First-principles data

Formula, Space group, Method, Result, experiment
tetragonal NbSbO5, P4/n, PET-OMat-S (machine-learned potential), "lowest optical phonon frequency at Γ (imaginary shown as negative) 72.10 cm^-1; Tr(κL)/3 at 300 K 3.922 W m⁻¹ K⁻¹; in-plane (⊥ c) lattice thermal conductivity at 300 K 4.156 W m⁻¹ K⁻¹; c-axis component of the lattice thermal conductivity tensor at 300 K 3.454 W m⁻¹ K⁻¹; κl,avg (300 K, no isotope scattering) 3.927 W m⁻¹ K⁻¹", -
clinocervantite (SbO2), -, HSE06, calculated Eg (direct) 3.512 eV, "SbO2 (Pna21): band gap 3.26 eV (powder, UV-vis absorption at room temperature)"